DFT results

We ran SevenNet-0 (machine-learned potential) on CsCl-type LaCd [No. 221] and found that its G$_{Hill}$ is 7.19 GPa, its polycrystalline Young's modulus (Hill) is 20.44 GPa, its second-order elastic constant C$_{11}$ is 47.17 GPa, its second-order elastic constant C$_{12}$ is 42.14 GPa, its second-order elastic constant C$_{44}$ is 14.01 GPa and its isotropic Poisson ratio (VRH) is 0.422.

When B2 TiCo is calculated with EAM (force field), the G$_{Hill}$ is 29.98 GPa, the polycrystalline Young's modulus (Hill) is 83.46 GPa, the second-order elastic constant C$_{11}$ is 132.5 GPa, the second-order elastic constant C$_{12}$ is 127.2 GPa, the second-order elastic constant C$_{44}$ is 87.63 GPa and the isotropic Poisson ratio (VRH) is 0.392. Experiment gives TiCo (Pm-3m) a shear modulus of 54 GPa, a Young's modulus of 143 GPa, a C11 of 203 GPa (rectangular parallelepiped resonance), a C12 of 129 GPa (rectangular parallelepiped resonance) and a C44 of 68 GPa (rectangular parallelepiped resonance).

We ran PBEsol on fcc Cu (remark: doubtful) and found that its G$_{Hill}$ is 61.63 GPa, its polycrystalline Young's modulus (Hill) is 165.5 GPa, its second-order elastic constant C$_{11}$ is 217.2 GPa, its second-order elastic constant C$_{12}$ is 154.2 GPa, its second-order elastic constant C$_{44}$ is 96.43 GPa and its isotropic Poisson ratio (VRH) is 0.343. Experimentally, it has a shear modulus of 44.1 GPa (291 K), a Young's modulus of 129.8 GPa (isotropic), a C11 of 168.4 GPa (cubic, single crystal, 298 K), a C12 of 121 GPa (single crystal, 300 K), a C44 of 75.4 GPa (at room temperature, by averaging published measurements, on single crystals) and a Poisson's ratio of 0.33 (fcc, polycrystal).

When defect pyrochlore AgTaO$_{3}$ is calculated with PBE, the G$_{Hill}$ is 59.13 GPa, the polycrystalline Young's modulus (Hill) is 153.6 GPa, the second-order elastic constant C$_{11}$ is 190.4 GPa, the second-order elastic constant C$_{12}$ is 95.84 GPa and the second-order elastic constant C$_{44}$ is 68.65 GPa.

We ran LDA on chalcopyrite CdSnP2 [I-42d] (on the lattice of CdSnAs2) (remark: doubtful) and found that its G$_{Hill}$ is 30.05 GPa, its polycrystalline Young's modulus (Hill) is 71.59 GPa, its second-order elastic constant C$_{11}$ is 67.39 GPa, its second-order elastic constant C$_{12}$ is 23.27 GPa, its second-order elastic constant C$_{13}$ is 24.78 GPa and its second-order elastic constant C$_{33}$ is 67.48 GPa.

When hexagonal B$_{2}$NP [No. 187] is calculated with rev-vdW-DF2 (remark: doubtful), the G$_{Hill}$ is 43.99 GPa, the polycrystalline Young's modulus (Hill) is 113.7 GPa, the second-order elastic constant C$_{11}$ is 438.9 GPa, the second-order elastic constant C$_{12}$ is 228.7 GPa, the second-order elastic constant C$_{13}$ is 0.18 GPa and the second-order elastic constant C$_{33}$ is 33.13 GPa.

When Cs2PtI6 [Fm-3m] is calculated with MACE-MPA-0 (machine-learned potential), the G$_{Hill}$ is 3.67 GPa, the polycrystalline Young's modulus (Hill) is 9.66 GPa, the second-order elastic constant C$_{11}$ is 12.34 GPa, the second-order elastic constant C$_{12}$ is 7.01 GPa and the second-order elastic constant C$_{44}$ is 4.55 GPa.

When WZ InP is calculated with GFN1-xTB (tight binding), the G$_{Hill}$ is 25.55 GPa, the polycrystalline Young's modulus (Hill) is 68.07 GPa, the second-order elastic constant C$_{11}$ is 103.4 GPa, the second-order elastic constant C$_{12}$ is 51.91 GPa, the second-order elastic constant C$_{13}$ is 43.14 GPa and the second-order elastic constant C$_{33}$ is 126.5 GPa. In the lab, InP (F-43m) shows a shear modulus of 33 GPa and a Young's modulus of 86 GPa.

When In3AlO6 [R3] is calculated with SevenNet-0 (machine-learned potential), the G$_{Hill}$ is 64.16 GPa, the polycrystalline Young's modulus (Hill) is 169.8 GPa, the second-order elastic constant C$_{11}$ is 278.1 GPa, the second-order elastic constant C$_{12}$ is 141.5 GPa, the second-order elastic constant C$_{13}$ is 103.7 GPa and the second-order elastic constant C$_{33}$ is 212.4 GPa.

When trigonal PbSi$_{2}$CGe$_{2}$ [No. 156] is calculated with PET-MAD-S 1.6 (machine-learned potential), the G$_{Hill}$ is 46.77 GPa, the polycrystalline Young's modulus (Hill) is 117.1 GPa, the second-order elastic constant C$_{11}$ is 151.3 GPa, the second-order elastic constant C$_{12}$ is 48.66 GPa, the second-order elastic constant C$_{13}$ is 36.79 GPa and the second-order elastic constant C$_{33}$ is 161.7 GPa.

When trigonal YIn$_{2}$N$_{3}$ [No. 164] (on the lattice of YSc2N3) is calculated with r2SCAN, the G$_{Hill}$ is 120.2 GPa, the polycrystalline Young's modulus (Hill) is 308.0 GPa, the second-order elastic constant C$_{11}$ is 418.2 GPa, the second-order elastic constant C$_{12}$ is 158.4 GPa and the second-order elastic constant C$_{13}$ is 138.1 GPa.

We ran SevenNet-l3i5 (machine-learned potential) on orthorhombic Ti$_{2}$NbWCo$_{8}$ [No. 25] and found that its G$_{Hill}$ is 70.12 GPa, its polycrystalline Young's modulus (Hill) is 188.9 GPa, its isotropic Poisson ratio (VRH) is 0.347, its longitudinal wave velocity of the polycrystalline aggregate is 5.618 km/s, its polycrystalline transverse sound velocity is 2.718 km/s and its Debye temperature from elastic constants is 393.9 K.